Within revTPSS, PtHg (space group P4/mmm) is found to have a longitudinal sound velocity of 3.59 km/s, a transverse acoustic velocity of 1.58 km/s and a characteristic Debye temperature Θ of 205 K. When PtHg (phase not stated) is measured, the Debye temperature is 206 K (from two-phase Hg63Pt37 sample, Mössbauer recoil-free fraction).
hcp Zr was studied in vdW-DF3-opt2, where its longitudinal sound velocity equals 4.62 km/s, its transverse acoustic velocity equals 2.21 km/s and its characteristic Debye temperature Θ equals 259 K. When it is measured, the longitudinal speed of sound is 4.65 km/s (polycrystal, 293 K), the transverse speed of sound is 2250 m/s (hexagonal, 298 K) and the Debye temperature is 290 K (hexagonal).
Within vdW-DF3-opt2, D019 Sc₃In is found to have a longitudinal sound velocity of 5.13 km/s, a transverse acoustic velocity of 2.96 km/s and a characteristic Debye temperature Θ of 346 K. Experiment gives Sc3In (P63/mmc) a Debye temperature of 343 K (from elastic constants, sound velocity).
Within revPBE+D3, chalcopyrite ZnGeAs₂ (space group I-42d) is found to have a longitudinal sound velocity of 4.77 km/s, a transverse acoustic velocity of 2.71 km/s and a characteristic Debye temperature Θ of 316 K. In experiments on it, the transverse speed of sound is 2.73 km/s and the Debye temperature is 263 K (from elastic constants).
Within LAK, V₂C (space group Pbcn) is found to have a longitudinal sound velocity of 8.56 km/s, a transverse acoustic velocity of 4.63 km/s and a characteristic Debye temperature Θ of 690 K. Experimentally, VC0.5 (alloy, orthorhombic, Pbcn) has a Debye temperature of 490 K (calorimetric).
Within GGA-PBE, PrNi₅ (space group P6/mmm) is found to have a longitudinal sound velocity of 5.16 km/s, a transverse acoustic velocity of 2.73 km/s and a characteristic Debye temperature Θ of 373 K. Experimentally, PrNi5 (P6/mmm) has a Debye temperature of 230 K (hexagonal).
MAX-phase Ti₂AlN was studied in MS2, where its longitudinal sound velocity equals 8.85 km/s, its transverse acoustic velocity equals 5.46 km/s and its characteristic Debye temperature Θ equals 762 K. Experiment gives it a longitudinal speed of sound of 8700 m/s (211 MAX phase), a transverse speed of sound of 5328 m/s (211 MAX phase) and a Debye temperature of 692 K (211 MAX phase, calorimetric).
Within revTPSS, sapphire (Al₂O₃) is found to have a longitudinal sound velocity of 10.7 km/s, a transverse acoustic velocity of 6.27 km/s and a characteristic Debye temperature Θ of 1008 K. When it is measured, the longitudinal speed of sound is 10.7 km/s (ceramic, 293 K, 99.8% Al2O3, 0.2% MgO, 96% dense), the transverse speed of sound is 6229 m/s (ceramic, spark plasma sintered, about 99% dense, pulse-echo ultrasound) and the Debye temperature is 1000 K (sapphire, approximate value).
corundum-type V₂O₃ (space group R-3c) was studied in PBE+D3, where its longitudinal sound velocity equals 8.20 km/s, its transverse acoustic velocity equals 4.37 km/s and its characteristic Debye temperature Θ equals 677 K. Experimentally, it has a longitudinal speed of sound of 7.517 km/s (α-Al2O3 type (trigonal), single crystal, 273 K, Hill average, ultrasonic pulse), a transverse speed of sound of 4.058 km/s (α-Al2O3 type (trigonal), single crystal, 273 K, Hill average, ultrasonic pulse) and a Debye temperature of 625.2 K (α-Al2O3 type (trigonal), single crystal, 298 K, from elastic constants, from Hill average moduli, ultrasonic pulse).
monoclinic Cu2GeS3 (space group Cc) was studied in r²SCAN, where its longitudinal sound velocity equals 5.43 km/s and its transverse acoustic velocity equals 2.88 km/s. Measurements on it find a longitudinal speed of sound of 5.66 km/s (298 K, ultrasonic).
Within RPBE, Eu₂O₂(SO₄) (space group C2/c) is found to have a longitudinal sound velocity of 4.56 km/s, a transverse acoustic velocity of 2.26 km/s and a characteristic Debye temperature Θ of 317 K. Experimentally, it has a Debye temperature of 360 K (powder, calorimetric, common value for Y, La and Eu compounds, +/-50 K, heat-pulse calorimetry).
AlB2-type CrB₂ was studied in r²SCAN, where its longitudinal sound velocity equals 9.69 km/s, its transverse acoustic velocity equals 6.15 km/s and its characteristic Debye temperature Θ equals 1003 K. In the lab, it shows a Debye temperature of 726 K.
zinc-blende InSb (space group F-43m) was studied in r²SCAN+rVV10, where its longitudinal sound velocity equals 3.65 km/s, its transverse acoustic velocity equals 1.99 km/s and its characteristic Debye temperature Θ equals 201 K. As measured, it has a longitudinal speed of sound of 3.4 km/s, a transverse speed of sound of 1.91 km/s (293 K) and a Debye temperature of 202 K.
Within GGA-PBE, thiospinel FeCr₂S₄ is found to have a longitudinal sound velocity of 5.87 km/s, a transverse acoustic velocity of 3.19 km/s and a characteristic Debye temperature Θ of 409 K. When it is measured, the Debye temperature is 250 K (cubic spinel, Moessbauer Debye temperature, Moessbauer spectroscopy).
rutile-type CrO₂ was studied in rev-vdW-DF2, where its longitudinal sound velocity equals 9.00 km/s, its transverse acoustic velocity equals 4.84 km/s and its characteristic Debye temperature Θ equals 746 K.
Within vdW-DF2, Hf2InC MAX phase (space group P63/mmc) is found to have a longitudinal sound velocity of 4.53 km/s, a transverse acoustic velocity of 2.72 km/s and a characteristic Debye temperature Θ of 336 K. Measurements on Hf2InC (P63/mmc) find a Debye temperature of 330 K (211 MAX phase, calorimetric).
Fe2As (space group P4/nmm) was studied in rev-vdW-DF2, where its longitudinal sound velocity equals 5.01 km/s, its transverse acoustic velocity equals 2.20 km/s and its characteristic Debye temperature Θ equals 314 K. As measured, it has a Debye temperature of 296 K (polycrystal, calorimetric, low-temperature specific heat).
Within vdW-DF2, pyrite-type PtAs₂ is found to have a longitudinal sound velocity of 4.35 km/s, a transverse acoustic velocity of 2.57 km/s and a characteristic Debye temperature Θ of 306 K. In the lab, it shows a Debye temperature of 325 K (approximate).
Within r²SCAN+D4, rock-salt RbCl is found to have a longitudinal sound velocity of 3.20 km/s, a transverse acoustic velocity of 1.74 km/s and a characteristic Debye temperature Θ of 166 K. When it is measured, the longitudinal speed of sound is 3.056 km/s (rock salt, 295 K, Hill average from single-crystal stiffnesses, ultrasonic pulse), the transverse speed of sound is 1.643 km/s (rock salt, 295 K, Hill average from single-crystal stiffnesses, ultrasonic pulse) and the Debye temperature is 165 K (calorimetric, limit T to 0 K).
PdGa (space group P2₁3) was studied in rVV10, where its longitudinal sound velocity equals 4.37 km/s, its transverse acoustic velocity equals 2.20 km/s and its characteristic Debye temperature Θ equals 294 K.
Within r²SCAN+D4, rhombohedral S is found to have a longitudinal sound velocity of 3.19 km/s, a transverse acoustic velocity of 1.90 km/s and a characteristic Debye temperature Θ of 211 K. When S (α, orthorhombic, Fddd) is measured, the Debye temperature is 527 K (298 K).
Within MS2, fcc Rh is found to have a longitudinal sound velocity of 6.48 km/s, a transverse acoustic velocity of 3.72 km/s and a characteristic Debye temperature Θ of 514 K. When it is measured, the longitudinal speed of sound is 6190 m/s, or 6.19 km/s (fcc, 293 K), the transverse speed of sound is 3470 m/s and the Debye temperature is 500 K (fcc, calorimetric, low-temperature limit).
Within GGA-PBE, rock-salt RbBr is found to have a longitudinal sound velocity of 2.53 km/s, a transverse acoustic velocity of 1.41 km/s and a characteristic Debye temperature Θ of 130 K. Measurements on it find a longitudinal speed of sound of 2.59 km/s (at 298 K), a transverse speed of sound of 1.387 km/s (rock salt, single crystal, 295 K, Hill average of single-crystal constants, ultrasonic pulse) and a Debye temperature of 136.3 K (NaCl structure, 0 K, from elastic constants, low-temperature limit).
CaWO4 (space group I41/a) was studied in MS2, where its longitudinal sound velocity equals 4.58 km/s, its transverse acoustic velocity equals 2.39 km/s and its characteristic Debye temperature Θ equals 336 K. Experimentally, it has a longitudinal speed of sound of 4.616 km/s (tetragonal, 293 K, Hill average of measured adiabatic single-crystal elastic constants), a transverse speed of sound of 2.472 km/s (tetragonal, 293 K, Hill average of measured adiabatic single-crystal elastic constants) and a Debye temperature of 349.1 K (tetragonal, 293 K, from elastic constants, Hill average of measured adiabatic single-crystal elastic constants).